B2 YZn (space group Pm-3m) by revPBE → mean atomic volume 23.4 A^3/atom [expt.: volume = 22.56 Å³/atom (diffraction)]
hafnium tin telluride HfSnTe₄ (space group #10) by rSCAN (remark: doubtful: it includes the strain energy of another functional's geometry) → ΔHf -0.52 eV/atom
Ag-Cu-Sn compound Ag₃Cu₃Sn₂ (space group #25), under biaxial strain of -1.5% in the (100) plane by DFT (LDA) → lattice constant a 4.548 Å, lattice constant b 5.629 Å, c lattice constant 4.816 Å, theoretical density 10.12 g/cm^3, mean NN distance 2.684 Å, shortest Cu–neighbor distance in the first coordination shell 2.661 Å
beryllium cadmium zinc selenide Be₃Cd₂Zn₂Se₇ (space group #160) by MACE-MPA-0+D3(BJ) (machine-learned potential) (remark: without LO-TO splitting) → top zone-centre optical mode 548 cm^-1
manganese selenide MnSe (space group #225) by DFT (LDA) → average vF 5.398 10⁵ m/s, spin polarization near the Fermi level -34.09 %, maximum site-projected spin moment 3.622 μ_B
cobalt germanide CoGe₂ (space group #139) by DFT (PBE) (remark: doubtful: it includes the strain energy of another functional's geometry) → energy difference ΔE with respect to the Cmce phase 328.8 meV per atom
tungsten molybdenum oxide WMoO₆, freestanding sheet by DFT (PBEsol) → theoretical VBM–CBM gap 1.30 eV
YScAlN3 (space group P3m1) by optB88-vdW → ΔHf -1.73 eV/atom
HfV₄S₅Se₅ (space group #156), at 4 gigapascals by vdW-DF-cx → theoretical VBM–CBM gap 0.00 eV
Zr2CN (space group C2/m), +2.4% biaxial strain in the (001) plane by PET-MAD-S 1.6 (machine-learned potential) → mean atomic volume 13.1 A^3/atom
Ru-Al compound RuAl₅ (space group #38) by DFT (PBEsol) → D(E) averaged from about 0.2 eV below to about 0.2 eV above EF 0.377 states/eV per atom
tin lead germanide SnPbGe₂ (space group #115) by PET-OMat-S (machine-learned potential) → lowest zone-centre optic mode frequency (negative when imaginary) 35.57 cm^-1
W-Mo compound W₂Mo (space group #67) by PET-MAD-S 1.6 (machine-learned potential) → mean atomic volume 15.9 A^3/atom
indium gallium oxide In₃GaO₆ (space group #146) by DFT (r2SCAN) → theoretical minimum direct band gap 1.837 eV
Si5Ge3 (space group P-43m), +1.2% biaxial strain in the (111) plane by MACE-MPA-0 (machine-learned potential) → mean atomic volume 21.8 A^3/atom
GeSi7 (space group Pm), on the lattice of SnSi7 by DFT (PBEsol) → θD^el 553.7 K
gallium scandium aluminum oxide Ga₂ScAlO₆ (space group #146), R3 ordered phase, 12% dissimilar pairs by DFT (LDA) (remark: doubtful: it includes the strain energy of another functional's geometry) → ΔHf -2.89 eV/atom
potassium nickel zirconium fluoride K₂Ni₃ZrF₁₂ (space group #166) by DFT (r2SCAN) → maximum site-projected spin moment 1.760 μ_B
Mn-Fe compound MnFe₂ (space group #67), under biaxial strain of +1.6% in the (100) plane by DFT (PBEsol) → lattice constant a 2.721 Å, lattice constant b 3.984 Å, c lattice constant 12.06 Å, theoretical density 8.467 g/cm^3, mean NN distance 2.400 Å, shortest Fe–neighbor distance in the first coordination shell 2.412 Å
fluorite-type NbH2 (space group Fm-3m) by DFT (PBEsol) (remark: without LO-TO splitting) → top zone-centre optical mode 1307 cm^-1
GaInAsSb (space group P3m1) by PET-MAD-S 1.6 (machine-learned potential) → elastic constant C44 23.24 GPa
lanthanum lutetium oxide LaLuO₃ (space group #156) by RPBE → theoretical VBM–CBM gap 4.20 eV [expt.: LaLuO3 (perovskite, Pnma): optical gap = 5.6 eV]
C14 Laves phase TiCr₂ by rVV10 (remark: doubtful: it includes the strain energy of another functional's geometry) → ΔHf -0.07 eV/atom
cadmium bromide CdBr₂, freestanding sheet, biaxial strain ε∥ = +0.75% by DFT (PBE) → E_strain 0.423 meV per atom, mean in-plane stress (σxx + σyy)/2 (negative in compression) 0.255 N/m
MgSnO2 (space group Pmm2) by DFT (LDA) → theoretical minimum direct band gap 1.409 eV
Cr3Mn3Zn2C2 (space group P-4m2), -0.75% biaxial strain in the (110) plane by SevenNet-0 (machine-learned potential) → E_strain 0.815 meV per atom, average in-plane stress (tensile positive) -1.516 GPa
awaruite (FeNi₃), uniaxially strained by +1.5% along [111] by EAM (force field) → E_strain 3.777 meV per atom, applied uniaxial stress (σ > 0 for tension) 7.476 GPa
tantalum vanadium oxide TaVO₅ (space group #6), at 9 gigapascals by DFT (LDA) → mean atomic volume 10.9 A^3/atom [expt.: TaVO5 (Pnma) at ambient pressure: volume = 16.19 Å³/atom (diffraction)]
In₄P₃As (space group #38) by r2SCANh → theoretical VBM–CBM gap 1.01 eV
potassium lanthanum zirconium oxide KLaZr₂O₆ (space group #38) by DFT (LDA) (remark: doubtful: it includes the strain energy of another functional's geometry) → ΔHf -3.59 eV/atom
Ta-W-Mo compound TaW₆Mo (space group #10) by EAM (force field) (remark: without LO-TO splitting) → top zone-centre optical mode 251 cm^-1
Rb-Bi compound RbBi₂ (space group #227), under biaxial strain of +2% in the (001) plane by PET-OMat-S (machine-learned potential) → E_strain 4.351 meV per atom, average in-plane stress (tensile positive) 0.879 GPa